Within MACE-MPA-0 (machine-learned potential), orthorhombic CrTaO4 (chromium tantalum oxide) (Cmmm) is found to have a bulk modulus of 206 GPa. Experiment gives CrTaO4 (alloy, P42/mnm) a bulk modulus of 181 GPa. orthorhombic Mg2Cd2SeTe3 (Pmmm) was studied in PBEsol, where its formation energy equals -0.60 eV per atom. tetragonal RbPbI2Br (P4/mmm) (at 4 GPa) was studied in r2SCAN, where its calculated smallest direct gap equals 0.854 eV. Within PBEsol, AlGa2P2As (I-4m2) is found to have a hole mass (harmonic mean over directions) of 0.212 m_e, a shear modulus (Hill average) of 47.21 GPa, a Young's modulus (Hill average) of 118.4 GPa, an elastic constant C11 of 152.7 GPa and an elastic constant C12 of 30.30 GPa. In2SeS (R3m) (+2.25% biaxial strain in the (0001) plane) was studied in HSE06@PBE, where its calculated smallest direct gap equals 0.365 eV. Within SCAN, rhombohedral Y3Sc3GaN7 (yttrium scandium gallium nitride) (R3m) is found to have a calculated band gap of 0.68 eV. Within PBEsol, monoclinic ScIn3N4 (scandium indium nitride) (Cm) (+0.8% biaxial strain in the (001) plane) is found to have a volume of 15.3 Å³ per atom. Within LDA, tetragonal BaCaW2O8 (barium calcium tungsten oxide) (I-4) (-1.5% biaxial strain in the (001) plane) is found to have an energy relative to the unstrained cell of 3.051 meV/atom and a mean in-plane stress, positive in tension of -2.370 GPa. orthorhombic ZnB4Ge (Pmmm) was studied in MACE-MPA-0 (machine-learned potential), where its formation energy equals 0.45 eV per atom. Within r2SCAN, BeAl2P2S (P-6m2) is found to have a hole mass (harmonic mean over directions) of 0.418 m_e. ScBi2RuO6 (R3) was studied in PBEsol (remark: doubtful: it includes the strain energy of another functional's geometry), where its formation energy equals -1.66 eV per atom. Within PBE, tetragonal CdPbS2 (cadmium lead sulfide) (P4/mmm) is found to have a density of states within about 0.4 eV of the Fermi level of 0.299 states/eV per atom. Within PBEsol, Ru3Co6Cu5 (P3m1) (+1% uniaxial strain along [0001], other dimensions held) is found to have a mean distance to the nearest neighbour of 2.493 Å, a shortest distance from Co to its first shell of neighbours of 2.417 Å and a longest distance from Co to its first shell of neighbours of 2.555 Å. Within LDA, hexagonal intermetallic CaPb2 (P63/mmc) (-3% biaxial strain in the (0001) plane, other dimensions held) is found to have a density of states within about 0.2 eV of the Fermi level of 0.470 states/eV per atom, an energy relative to the unstrained cell of 21.86 meV/atom and a mean in-plane stress, positive in tension of -3.553 GPa. Within PBE, LaMnZn2 (P4/mmm) (no spin) is found to have a calculated band gap of 0.00 eV. orthorhombic TaTi3Si4 (tantalum titanium silicide) (Pmmm) was studied in PET-OMAD-S (machine-learned potential), where its formation energy equals -0.54 eV per atom. Within PBEsol, hexagonal TiS (titanium sulfide) (P-6m2) (+2% uniaxial strain along [0001]) (remark: without LO-TO splitting) is found to have a highest zone-center phonon of 378 cm⁻¹. Within PBEsol, orthorhombic Li12Au4SO11 (Amm2) (+0.75% uniaxial strain along [010]) is found to have an energy relative to the unstrained cell of 0.178 meV/atom and a uniaxial stress, positive in tension of 0.713 GPa. Within LDA, a nanosheet of BiTeCl is found to have an electron affinity of 4.48 eV. PbTiO3 (Pm-3m) (on the lattice of PbSnO3) was studied in HSE06, where its calculated band gap equals 2.66 eV. Within PBE, TiTaNb2Ru4 (Amm2) (remark: doubtful: it includes the strain energy of another functional's geometry) is found to have a formation energy of -0.36 eV per atom. monoclinic Zr2PtNiSi4 (zirconium platinum nickel silicide) (Pm) was studied in PBEsol, where its formation energy equals -0.75 eV per atom. rhombohedral SrHfO3 (strontium hafnium oxide) (R3m) was studied in HSE06, where its calculated smallest direct gap equals 5.744 eV. Experimentally, SrHfO3 (Pnma) has a band gap of 6.1 eV (film, spectroscopic ellipsometry). Within PBEsol, monoclinic Ge2SeSO6 (Pm) is found to have a volume of 15.6 Å³ per atom.